Simulation summary

According to PBE, AlYN2 in P3m1 has an atomic volume of 14.4 Å^3/atom.

According to PBEsol, ordered Cd0.5Zn0.5O in I41/amd has an atomic volume of 11.4 Å^3/atom.

According to rSCAN, Al10WNb in P312 has an atomic volume of 15.5 Å^3/atom.

At the PBEsol level, ordered Ga0.75Al0.25Sb in Pmm2 (uniaxially strained by +1.5% along [010]) shows an atomic volume of 29.0 Å^3/atom.

According to PET-OMAD-S (machine-learned potential), Zn2Hg3Se2Te3 in R3m (uniaxially strained by +2.4% along [11-20]) has an atomic volume of 29.8 Å^3/atom.

At the PBEsol level, Hf2Ti3NbN6 in C2/m (-1% biaxial strain in the (001) plane) shows an atomic volume of 10.1 Å^3/atom.

According to PET-OMat-S (machine-learned potential), Zr3Si3N8 in R3 has an atomic volume of 12.0 Å^3/atom.

At the PBE+D3(BJ) level, Li2Mg2CO in R3m shows an atomic volume of 11.0 Å^3/atom.

According to MACE-MPA-0 (machine-learned potential), TiYGe in P4/nmm (-2.4% equibiaxial strain in (001)) has an atomic volume of 20.2 Å^3/atom. In experiments on unstrained TiYGe (P4/nmm), the volume is 20.85 Å³/atom (diffraction).

At the MACE-MPA-0 (machine-learned potential) level, ZnSrSeTe in R3m shows an atomic volume of 27.9 Å^3/atom.

At the LDA level, YInN2 in R-3m shows an atomic volume of 13.0 Å^3/atom.

According to MACE-MPA-0 (machine-learned potential), Li2TaNbO6 in R3 (+0.75% biaxial strain in the (10-10) plane) has an atomic volume of 11.8 Å^3/atom.

According to PET-OMat-S+D3(BJ) (machine-learned potential), PbZnTe2 in P-6m2 has an atomic volume of 35.7 Å^3/atom.

At the SevenNet-l3i5 (machine-learned potential) level, NbInSr2O6 in P4/mmm shows an atomic volume of 14.3 Å^3/atom. Experimentally, NbInSr2O6 (P21/c) has a volume of 13.36 Å³/atom (diffraction).

According to rev-vdW-DF2, NiPt2CoSi4 in Pm (-3% equibiaxial strain in (010)) has an atomic volume of 13.3 Å^3/atom.

At the PET-OMat-S+D3(BJ) (machine-learned potential) level, As2Sb2S3Te3 in Cm shows an atomic volume of 25.5 Å^3/atom.

At the LDA level, PbScPBr2 in P-6m2 (P = 4.5 GPa) shows an atomic volume of 29.0 Å^3/atom.

According to MACE-MPA-0 (machine-learned potential), Ag5NBr2 in R-3m has an atomic volume of 21.8 Å^3/atom.

At the r2SCAN+D3(BJ)-ATM level, Th2In in I4/mcm shows an atomic volume of 30.4 Å^3/atom.

At the r2SCAN level, MoW2Si6 in C222 (+1.2% equibiaxial strain in (100)) shows an atomic volume of 13.6 Å^3/atom.

At the r2SCAN+rVV10 level, MoHfSe3Te in P3m1 shows an atomic volume of 23.9 Å^3/atom.

At the PBEsol level, ordered Ge1.5Si1.5Sb4 in Pm shows an atomic volume of 31.9 Å^3/atom.

At the PET-OMAD-S (machine-learned potential) level, ordered Sn0.5Ge0.5Te in Cm (-1% equibiaxial strain in (100)) shows an atomic volume of 28.2 Å^3/atom.

According to MACE-MPA-0+D3(BJ) (machine-learned potential), GaLuO3 in P3m1 (-3.6% equibiaxial strain in (0001)) has an atomic volume of 11.9 Å^3/atom.